Simulation summary

- tantalum diselenide (P6₃/mmc, No. 194), substitutional vanadium on the Ta site, 1 in 8: PBE+D3(BJ) lattice parameter a 3.413 Å, c-axis lattice parameter 12.66 Å, mean dopant-site bond length (CN = 6) 2.542 Å, per-atom volume change ΔV/V_0 -1.002 %
- HfSnS2Se2, Cl substituting for S in a sheet, 12.5% Cl: PBEsol work function φ 5.51 eV
- FeCoPt₆Ni₄ (I4/mmm, No. 139): PBE total magnetic moment per atom 0.79 μB per atom
- C15 CaAl2 (Fd-3m), neutral C interstitial, 24-atom cell: r²SCAN largest atomic shift in the host crystal 0.352 Å
- α-tin monoselenide: rev-vdW-DF2 lattice parameter a 11.70 Å, cell parameter along the b axis 4.194 Å, c-axis lattice parameter 4.476 Å, calculated density 5.978 g/cm^3, mean NN distance 2.779 Å, average interlayer distance d 5.850 Å; vs measured: a = 11.53 Å (low-temperature orthorhombic, Pnma setting, powder XRD, on the paper's own axes), density = 6.18 g/cm³ (orthorhombic distorted rock salt, 300 K)
- InGaO₃ II, (101̄0) facet, 11.5 Å film: PBEsol surface energy σ 1.04 J/m2
- ordered W₀.₅Mo₀.₅GeSi, thin film exposing the (100) face, about 8 Å thick (on the ordered crystal's own axes): LDA electronic density of states near the Fermi level (within about 0.2 eV) 0.667 states/eV per atom
- HfTa₂C₃ (P3̄m1, No. 164), (101̄0) facet, 5.5 Å film: PBEsol work function φ 4.61 eV
- rutile-type ruthenium(IV) oxide: PBEsol mean atomic volume 10.3 Å³/atom; vs measured: volume = 10.45 Å³/atom (diffraction)
- HfNbCN (R3m, No. 160), (112̄0) facet, 7.9 Å film: PBEsol electronic density of states near the Fermi level (within about 0.2 eV) 0.419 states/eV per atom
- Ga₁₂TeS₅Se₆ (P31m, No. 157): PET-OMAD-S+D3(BJ) (machine-learned potential) mean atomic volume 22.2 Å³/atom
- PtPd, (101) film, about 14 Å thick ({111} on the underlying cubic axes): PBEsol electronic density of states near the Fermi level (within about 0.2 eV) 1.911 states/eV per atom
- SrAl₂B₂O₇ (R32, No. 155), V_O⁰ defect (2-fold site), 36-atom cell: PBEsol calculated widest band gap in the vicinity of the Fermi level 3.681 eV, calculated ε(lowest unoccupied) − ε(highest occupied) 3.681 eV
- ordered Ba₀.₅Sr₀.₅Au₂O₄ (I4̄, No. 82): LDA (remark: doubtful: it includes the strain energy of another functional's geometry) formation energy from the elements -1.35 eV per atom
- Cu₁₂AlZnBi₂ (P6̄m2, No. 187): r²SCAN formation energy from the elements 0.12 eV per atom
- Sb₂Se₂Te, nanosheet: PBE lattice parameter a 4.152 Å, distance between the outermost atomic planes 7.167 Å
- Ca₃CoTiO₆ (R3̄c, No. 167): CHGNet 0.3.0 (machine-learned potential) elastic stiffness constant C44 43.33 GPa, maximum zone-centre vibrational frequency of the computational cell 603.5 cm^-1, ν_H 0.307, longitudinal wave velocity of the polycrystalline aggregate 6.425 km s⁻¹, transverse elastic wave velocity in the polycrystal 3.392 km s⁻¹, Debye temperature from elastic constants 488.9 K
- HfSiC₂ (R3m, No. 160), (112̄0) facet, 9.9 Å film: PBE (remark: doubtful: it includes the strain energy of another functional's geometry) surface energy σ 1.38 J/m2
- TaMo₃S₆Se₂ (Pm, No. 6): SCAN (remark: doubtful: it includes the strain energy of another functional's geometry) formation energy from the elements -0.91 eV per atom
- ordered HgSe₀.₅Te₀.₅ (P3m1, No. 156), (112̄0) facet, 4.6 Å film: PBE E_vac − E_CBM 3.87 eV
- Bi₃SbTe₆ (Cm, No. 8): PBE+D3(BJ) mean atomic volume 33.1 Å³/atom
- Mg₂CdIn₂SiO₈ (Cm, No. 8): SevenNet-0 (machine-learned potential) Debye temperature from elastic constants 411.7 K
- Pt₃SSe₃Te₂ (P3m1, No. 156), Sb_Se defect (site 3 of 3), 1 in 12: PET-OMAD-S (machine-learned potential) (remark: doubtful: it includes the strain energy of another functional's geometry) energy of substitution 0.15 eV
- ordered Mg₀.₂₅Cd₀.₂₅Zn₀.₅Se₀.₂₅Te₀.₇₅ (Pm, No. 6): PBE average distance from Cd to its 4 nearest neighbors 2.802 Å, average distance from Mg to its 4 nearest neighbors 2.749 Å
- RuNiAl₂, thin film exposing the (110) face, about 10 Å thick, with Co for the outermost Al: PBEsol electronic density of states near the Fermi level (within about 0.2 eV) 0.932 states/eV per atom, spin polarization near the Fermi level -41.38 %, highest spin magnetic moment among all atomic sites 1.724 Bohr magnetons
- titanium aluminide (P6̄m2, No. 187): PBE formation energy from the elements -0.25 eV per atom; vs measured: TiAl (P4/mmm): formation enthalpy = -75 kJ/mol, or -0.389 eV/atom (298 K)
- orthorhombic perovskite sodium magnesium fluoride: PBEsol mean atomic volume 11.3 Å³/atom; vs measured: volume = 11.25 Å³/atom (250 K, diffraction)
- RuPt (Pmn2₁, No. 31), (100) facet, 4.1 Å film: r²SCAN work function φ 5.13 eV
- Al8P3As5 (Cm), neutral As-on-Al antisite (site 1 of 8), 32-atom cell, from the pure elements: MACE-MPA-0 (machine-learned potential) E_form 1.89 eV
- ordered Mg₀.₅Zn₀.₅SnO₃ (R3, No. 146): PBE formation energy from the elements -1.80 eV per atom
- BaSr (Cmmm): revPBE+D3(BJ) electronic density of states near the Fermi level (within about 0.2 eV) 1.093 states/eV per atom, mean magnitude of the group velocity on the Fermi surface 3.375 10⁵ m/s
- magnesium telluride (F4̄3m, No. 216), Cuᵢ⁰ defect, 32-atom cell: WC (remark: doubtful) total magnetization of the cell 0.926 Bohr magnetons